EAM (force field) run on Fe8PtNi (#156) (remark: without LO-TO splitting) finished: highest phonon wavenumber at q = 0 (without LO–TO splitting) = 279 cm⁻¹
PET-OMat-S (machine-learned potential) run on Sn3CdS4 (#221) (remark: without LO-TO splitting) finished: highest phonon wavenumber at q = 0 (without LO–TO splitting) = 136 cm⁻¹
PET-OMat-S (machine-learned potential) run on IrNi3SiGe (#187) (remark: without LO-TO splitting) finished: highest phonon wavenumber at q = 0 (without LO–TO splitting) = 305 cm⁻¹
r²SCAN run on AmOBr, freestanding sheet, biaxially strained in plane by +1.5% (remark: doubtful; without LO-TO splitting) finished: highest phonon wavenumber at q = 0 (without LO–TO splitting) = 445 cm⁻¹
PET-OMat-S (machine-learned potential) run on W2RuPt (#123) (remark: without LO-TO splitting) finished: highest phonon wavenumber at q = 0 (without LO–TO splitting) = 206 cm⁻¹
SevenNet-l3i5 (machine-learned potential) run on PbPtN (#131) (remark: without LO-TO splitting) finished: highest phonon wavenumber at q = 0 (without LO–TO splitting) = 838 cm⁻¹
r2SCAN+D3(BJ) run on C4Cl3CoO4Pb (#146) (remark: without LO-TO splitting) finished: highest phonon wavenumber at q = 0 (without LO–TO splitting) = 2171 cm⁻¹
GGA-PBEsol run on Mg6Te5Se (#12) (remark: without LO-TO splitting) finished: highest phonon wavenumber at q = 0 (without LO–TO splitting) = 290 cm⁻¹
PET-OMat-S (machine-learned potential) run on Be2Cd3S4Te (R3m) (remark: without LO-TO splitting) finished: highest phonon wavenumber at q = 0 (without LO–TO splitting) = 587 cm⁻¹
GGA-PBEsol run on TaPd6Sb (#123) (remark: without LO-TO splitting) finished: highest phonon wavenumber at q = 0 (without LO–TO splitting) = 213 cm⁻¹
PET-OMat-S (machine-learned potential) run on NaLaCu2I6 (#148) (remark: without LO-TO splitting) finished: highest phonon wavenumber at q = 0 (without LO–TO splitting) = 169 cm⁻¹
BEEF-vdW run on HfMnCoSn (#216) (remark: without LO-TO splitting) finished: highest phonon wavenumber at q = 0 (without LO–TO splitting) = 240 cm⁻¹
MACE-MPA-0 (machine-learned potential) run on TiFeO3 (R-3c) (remark: not the ground state; doubtful: it relaxed to a cell whose proportions differ from the given one's by over 8%; without LO-TO splitting) finished: highest phonon wavenumber at q = 0 (without LO–TO splitting) = 710 cm⁻¹ [experiment: TiFeO3 (ilmenite, R-3): highest zone-centre phonon = 681.7 cm⁻¹ (300 K, Raman spectroscopy)]
GGA-PBEsol run on Ti2BiAs (#166) (remark: without LO-TO splitting) finished: highest phonon wavenumber at q = 0 (without LO–TO splitting) = 303 cm⁻¹
GFN1-xTB (tight binding) run on Pb3CdSe2Te2 (#166) (remark: without LO-TO splitting) finished: highest phonon wavenumber at q = 0 (without LO–TO splitting) = 171 cm⁻¹
GGA-PBEsol run on URhGa5 (#123) (remark: without LO-TO splitting) finished: highest phonon wavenumber at q = 0 (without LO–TO splitting) = 255 cm⁻¹
DFT-LDA run on CrCo2Ni9 (#123) (remark: without LO-TO splitting) finished: highest phonon wavenumber at q = 0 (without LO–TO splitting) = 299 cm⁻¹
GGA-PBEsol run on Ta4Ru5Ag (C2/m) (remark: without LO-TO splitting) finished: highest phonon wavenumber at q = 0 (without LO–TO splitting) = 238 cm⁻¹
PET-MAD-S 1.6 (machine-learned potential) run on CaSr4O5 (C2/m) (remark: without LO-TO splitting) finished: highest phonon wavenumber at q = 0 (without LO–TO splitting) = 428 cm⁻¹
GGA-PBEsol run on Mn2Hf2CSi2 (I4/mmm) (remark: without LO-TO splitting) finished: highest phonon wavenumber at q = 0 (without LO–TO splitting) = 698 cm⁻¹
SevenNet-0 (machine-learned potential) run on YTaO4 (#115), P = 2.5 GPa (remark: without LO-TO splitting) finished: highest phonon wavenumber at q = 0 (without LO–TO splitting) = 685 cm⁻¹ [experiment: YTaO4 (M fergusonite (monoclinic)) at ambient pressure: highest zone-centre phonon = 825 cm⁻¹ (Raman-active modes only, Raman spectroscopy)]
EAM (force field) run on Ti2MoCu (#225) (remark: without LO-TO splitting) finished: highest phonon wavenumber at q = 0 (without LO–TO splitting) = 240 cm⁻¹
GGA-PBEsol run on Hg2ZnSb2 (#156) (remark: without LO-TO splitting) finished: highest phonon wavenumber at q = 0 (without LO–TO splitting) = 128 cm⁻¹
SevenNet-0 (machine-learned potential) run on CrTiNbN3 (#107) (remark: not the ground state; without LO-TO splitting) finished: highest phonon wavenumber at q = 0 (without LO–TO splitting) = 535 cm⁻¹
PET-OMat-S (machine-learned potential) run on BeCd2HgS4 (#121) (remark: without LO-TO splitting) finished: highest phonon wavenumber at q = 0 (without LO–TO splitting) = 484 cm⁻¹
r²SCAN run on hcp Ru, under biaxial strain of +0.8% in the (0001) plane (remark: without LO-TO splitting) finished: highest phonon wavenumber at q = 0 (without LO–TO splitting) = 262 cm⁻¹
r2SCAN+D3(BJ) run on C8H10N2O3 (#9), P = 8 GPa (remark: without LO-TO splitting) finished: highest phonon wavenumber at q = 0 (without LO–TO splitting) = 3360 cm⁻¹
GGA-PBEsol run on MgAuSb (F-43m) (remark: without LO-TO splitting) finished: highest phonon wavenumber at q = 0 (without LO–TO splitting) = 198 cm⁻¹
SG4 run on TlVN2 (#227) (remark: without LO-TO splitting) finished: highest phonon wavenumber at q = 0 (without LO–TO splitting) = 1089 cm⁻¹
SevenNet-0 (machine-learned potential) run on YZnAl4 (#216) (remark: without LO-TO splitting) finished: highest phonon wavenumber at q = 0 (without LO–TO splitting) = 373 cm⁻¹
rVV10 run on C10H12N2O8Te2 (#2) (remark: without LO-TO splitting) finished: highest phonon wavenumber at q = 0 (without LO–TO splitting) = 3143 cm⁻¹
MACE-MPA-0 (machine-learned potential) run on In5GaN3As3 (P3m1) (remark: without LO-TO splitting) finished: highest phonon wavenumber at q = 0 (without LO–TO splitting) = 335 cm⁻¹